First-principles data

We ran r²SCAN on Rb2ThBr2I4 in C2/m and found that its volume is 45.2 Å³ per atom.

We ran GGA-PBEsol on TiHg in Pmma and found that its volume is 18.0 Å³ per atom. Measurements on TiHg (P4/mmm) find a volume of 18.29 Å³/atom (diffraction).

We ran r²SCAN on Zn2Cu in P4/nmm and found that its volume is 13.1 Å³ per atom.

When NiB (nickel monoboride) in Pnma is calculated with SCAN, the volume is 7.9 Å³ per atom. In the lab, NiB (Cmcm) shows a volume of 8.02 Å³/atom (diffraction).